DFT results

[r²SCAN+rVV10] Ba₃InN in C2/m, V_{N}⁰, N-rich: formation energy = 1.49 eV
[r²SCAN] HfFeGe in P6̄2m: ρ = 10.93 g/cm³, energy relative to competing phases = 20 meV atom⁻¹, atomization energy per atom = 5.54 eV/atom, total DOS at the Fermi energy = 0.43 per eV per atom
[HSE] strontium germanate (SrGeO₃) in P2₁2₁2₁: calculated minimum direct band gap = 5.42 eV [experiment: SrGeO3 (cubic perovskite, Pm-3m): smallest direct gap 3.5 eV]
[r²SCAN+rVV10] ordered Hg₀.₂Cd₀.₈Te in R3m, Agᵢ (remark: may include the filling of a band): single-atom silver binding energy in the host = -1.30 eV
[HSE] PbZrO₄ in Pnc2: calculated band gap = 2.94 eV
[GGA-PBEsol] Ca₂CrNbO₆ (001) surface in P2₁/c: specific surface energy = 1.33 J/m²
[r²SCANh] HgZn15Si8O32 in P1: calculated energy gap including spin-orbit interaction = 3.92 eV, ρ = 4.54 g/cm³, energy relative to competing phases = 25 meV atom⁻¹
[r²SCAN+U] cesium manganate (Cs₂MnO₄) in Pnma: shear modulus = 12 GPa, tensile modulus = 32 GPa
[r²SCAN] wurtz-stannite Li₂CdGeO₄: cell volume per atom = 11.6 Å³ per atom [experiment: volume 11.65 Å³/atom (diffraction)]
[r²SCAN+U] Ba₂MnGe₂O₇ (001) surface in P4̄2₁m: specific surface energy = 0.88 J/m²
[r²SCAN] Hf2Zr2Co2In5 in Pbam: ρ = 9.38 g/cm³, atomization energy per atom = 4.50 eV/atom, total DOS at the Fermi energy = 0.48 per eV per atom
[HSE06+D3] lanthanum sulfide (La₂S₃) in Pnma: cell volume per atom = 23.9 Å³ per atom [experiment: volume 25.78 Å³/atom (diffraction)]
[r²SCAN+rVV10] Mg3HgS4 in P-43m: separation between the STH level and the top of the valence band = 1.07 eV, hole self-trapping energy = 0.17 eV
[r²SCAN] SrGa2Se4 in Cccm: ρ = 4.73 g/cm³, energy relative to competing phases = 6 meV atom⁻¹, atomization energy per atom = 3.75 eV/atom
[r²SCAN+D4] AsTeSe₂ in P1: cell volume per atom = 33.6 Å³ per atom
[r²SCAN] Ba8Pt8Te8SeO47 in P1, (01-1) surface (remark: may be polar): specific surface energy = 0.95 J/m²
[G0W0@r²SCAN] TlSmTe₂ in R3̄m, start: r²SCAN (remark: 4f levels left out): lowest direct QP gap from one-shot GW starting from r2SCAN = 2.37 eV, G₀W₀/r²SCAN gap difference Eg(direct) − Eg(fundamental) = 0.94 eV
[an optimally tuned hybrid (PBE-based, with a spin-orbit correction)] AlSiTe in R3̄m: calculated Eg^dir − Eg (optimally tuned hybrid) = 0.40 eV
[r²SCAN] gamma-TeO2 in P212121: cell volume per atom = 15.8 Å³ per atom [experiment: volume 15.23 Å³/atom (diffraction)]
[r²SCAN] Ni₂Pt₅Si in Pbam: ρ = 16.77 g/cm³, energy relative to competing phases = 59 meV atom⁻¹, atomization energy per atom = 5.61 eV/atom, total DOS at the Fermi energy = 0.45 per eV per atom
[r²SCAN+U] Li₃Ni₄SbO₈ in P1̄: compression modulus = 148 GPa
[r²SCAN] HfFeSi in Pnma: net spin moment = 0.67 μB/atom
[r²SCAN] Sc₂ZrN in Immm: elongation of the crystal's equilibrium form = 1.06, equilibrium crystal shape (ECS) flatness = 1.143, largest {hkl} Wulff area fraction = 32 %, Wulff-averaged surface energy = 1.51 J/m², E_form (5 nm NP) = -0.773 eV/atom, Wulff shape sphericity Ψ = 0.91
[HSEsol] La₆WO₁₂ in R3̄: E_f = -3.40 eV/atom [experiment: La6WO12 (phase not stated): formation enthalpy -3.4977 eV/atom]
[the study of a defect in HSE06 (with r²SCAN's lattice and size correction)] beta-ZnP2 in P21/c, Cu on Zn's site: EC − ED (HSE06) = 1.30 eV, EA − E_VBM of the defect (HSE06) = 0.54 eV, ionisation energy of the defect's deepest level with respect to the nearer band edge (HSE06) = 0.54 eV
[r²SCAN] HfMoNi₆ (202̄1) surface in P6̄m2, spin-paired calculation: specific surface energy = 2.50 J/m²
[r²SCAN] Y2Co3Si5 in C2/c, (11-1) surface: specific surface energy = 1.73 J/m²
[r²SCAN+rVV10] Ag₂CuPTe₄ (211) surface in I4̄: specific surface energy = 0.42 J/m²
[r²SCAN+U] SnVO₄ in Cmmm: surface V_O formation energy = 2.59 eV
[r²SCAN] Ho₂C₂Se in C2/c (remark: 4f moments left out): net spin moment = 0.00 μB/atom
[r²SCAN+rVV10] ordered K₁.₅Na₀.₅Se in P2₁/m: compression modulus = 22 GPa
[r²SCAN] Y₄Te₃S₂ (201) surface in C2/m: work function = 3.33 eV